Task: estimate the DFT (r2SCAN) result for AgBaTe3Y in Cmcm, #63.
Answer: formation energy per atom -1.50 eV atom⁻¹

Task: estimate the HSEsol result for cubic cadmium peroxide.
Answer: volume per atom 12.1 Å³/atom

Task: estimate the DFT (r2SCAN) result for the Ge2Hf2Ta (211) surface in P4/mbm, #127.
Answer: workfunction 4.10 eV

Q: What does DFT (r2SCAN) give for BiBO3 in P213?
A: The volume per atom is 13.5 Å³/atom.
Experimentally, BiBO3 (P21/c) has a volume of 13.07 Å³/atom (diffraction).

Q: What does r2SCAN+rVV10 give for Ba2La8Al2Sb2O3 in P4/mmm?
A: The volume per atom is 28.1 Å³/atom.

Q: What does DFT (r2SCAN) give for HgO6TeTi in P312, #149?
A: The B0 is 122 GPa.

Task: estimate the derived from HSE06, and from the study of a defect (r2SCAN, against HSE06's band edges, with one trapped carrier's self-interaction removed) result for Li replacing Zn (Li_Zn) in O3Rb2Zn2 in P2_1/m, #11.
Answer: energy separation between the dopant's acceptor level and the closer band edge 1.28 eV

Task: estimate the DD-r2SCANH with spin-orbit coupling result for BaHLuO2 in P4/mmm, #123.
Answer: DD-r2SCANH minimum direct gap minus fundamental gap 0.38 eV

Q: What does DFT (r2SCAN) give for the (10-1) surface of Sc3Ge6SbTe12 in P-1?
A: The surface energy σ is 0.23 J m⁻².

Task: estimate the DFT (r2SCAN) result for the CoGe4Ni3Zr4 (111) surface in P-43m, #215.
Answer: surface energy σ 1.97 J m⁻²

Q: What does DFT (r2SCAN) give for Co2Fe3Mn3Zr4 in Amm2, #38?
A: The crystallographic density Dx is 7.38 g/cc, the energy relative to competing phases is 23 meV/atom, the cohesive energy is 4.86 eV atom⁻¹ and the DOS(EF) is 0.41 per eV per atom.

Task: estimate the hybrid DFT (HSE06) result for B8Ga23N32Ta in P1, #1.
Answer: formation energy per atom -0.51 eV atom⁻¹

Q: What does DFT (r2SCAN) give for F4RbRu in Amm2, #38 (remark: the magnetic order is undecided)?
A: The maximum local magnetic moment is 0.63 μ_B, the volume magnetization μ0M is 0.04 T and the energy of the lowest non-ferromagnetic order relative to the ferromagnetic state is -7 meV per magnetic atom.

Task: estimate the DFT (r2SCAN) result for antiperovskite Ca3NSb (without spin polarization).
Answer: crystallographic density Dx 3.73 g/cc and cohesive energy 4.02 eV atom⁻¹

Task: estimate the hybrid DFT (HSE06) result for vanadium(II) oxide in Pmmn, #59.
Answer: calculated Eg^dir 3.59 eV

Task: estimate the hybrid DFT (HSE06) result for Cs3Cu2LiMgTe4 in C2/m, #12.
Answer: calculated E_gap 1.85 eV

Task: estimate the the study of a defect (r2SCAN, against HSE06's band edges) result for H in an interstitial position (H_i) in AlAuTe2 in I-42d, #122.
Answer: defect formation enthalpy at mid-gap EF under the growth conditions most favourable to the defect 1.60 eV

Q: What does the study of adsorption in HSE06+D4 (starting from r2SCAN's structures) give for the CuNi3Zn4 (101) surface in I4/mmm, #139 (remark: on one of two sides that nearly tie)?
A: The CH3 adsorption energy (HSE06+D4) is 0.49 eV and the hydrogen adsorption energy minus CH3 adsorption energy from HSE06 with the D4 dispersion correction is -1.23 eV.

Task: estimate the DFT (r2SCAN) result for B11Ba4FO20 in Cmc2_1, #36.
Answer: calculated E_gap 5.59 eV

Q: What does r2SCAN+U give for the AlFeLi2O4 (001) surface in Pc, #7?
A: The surface energy σ is 1.54 J m⁻².

Task: estimate the HSE06 with spin-orbit coupling where it matters, over all directions result for Ruddlesden–Popper Al2Nd2O7Sr (remark: without spin-orbit coupling).
Answer: electron effective mass 0.59 m_e

Task: estimate the harmonic phonons (r2SCAN, with PBEsol+U's Born charges) result for Al3CuLa4O12 in P-1, #2.
Answer: minimum optical phonon frequency at q = 0 (r2SCAN, imaginary given as negative) 39 cm⁻¹, maximum Γ-point phonon frequency ω_max (r²SCAN, no non-analytic term correction) 740 cm⁻¹, lowest phonon frequency at cell-doubling wave vectors from r2SCAN (negative values denote imaginary modes) 68 cm⁻¹, largest imaginary phonon frequency (r2SCAN, given as negative, 0 if none) 0 cm⁻¹, maximum phonon wavenumber at the r2SCAN level 740 cm⁻¹ and mean vibrational frequency from the r²SCAN functional 352 cm⁻¹

Q: What does r2SCAN+U+rVV10 (on a learned potential's structures, which DFT didn't relax again where its forces were small, with any size correction from that potential's own relaxations) give for Ba2NiF6 in I4/mmm (ion: F, by: vacancy, directions: 1)?
A: The Em(V_F) along the lowest-barrier path is 0.58 eV.

Q: What does r2SCAN+rVV10 give for Cs2F4Sr in Pbam, #55?
A: The net spin moment is 0.00 μB per atom.

Task: estimate the DFT (r2SCAN) result for Ca4Hf3O12Ti in R-3, #148.
Answer: volume per atom 13.1 Å³/atom

Q: What does r2SCAN+rVV10 give for the AcAu2 (0001) surface in P6/mmm, #191?
A: The workfunction is 3.93 eV.

Task: estimate the DFT (PBEsol) result for RbCuSe in Pnma.
Answer: Wulff-averaged surface energy 0.27 J m⁻², percentage of total facet area from the dominant form in the equilibrium morphology 34 %, flatness of the crystal's equilibrium form 1.02, crystal elongation from the Wulff construction 1.32, sphericity Ψ of the equilibrium particle shape 0.92 and formation energy ΔEf for a 5 nm crystallite -0.585 eV atom⁻¹

Task: estimate the hybrid DFT (HSE06) result for LaS3Sc in Pnma, #62.
Answer: calculated E_gap 2.79 eV

Task: estimate the DFT (r2SCAN) result for Mg5Nb4O15 in P1.
Answer: calculated E_gap 3.64 eV

Task: estimate the r2SCAN+rVV10 result for KN2Ta in P4/nmm, #129.
Answer: crystallographic density Dx 6.15 g/cc, energy relative to competing phases 91 meV/atom and cohesive energy 5.76 eV atom⁻¹

Q: What does r2SCAN+D4 give for Ag5Al3F14 in P4/mnc, #128?
A: The shear modulus μ is 20 GPa and the elastic modulus (E) is 54 GPa.

Q: What does DFT (r2SCAN) give for AgO48Ta16Zn7 in C2/m, #12?
A: The Debye-averaged speed of sound is 3.49 km/s, the maximum speed of sound in any direction is 6.77 km/s, the speed of the slowest acoustic mode in its slowest direction is 2.33 km/s, the polycrystalline acoustic impedance is 51.4 MRayl and the minimum lattice thermal conductivity at 300 K (Cahill model) is 1.14 W/mK.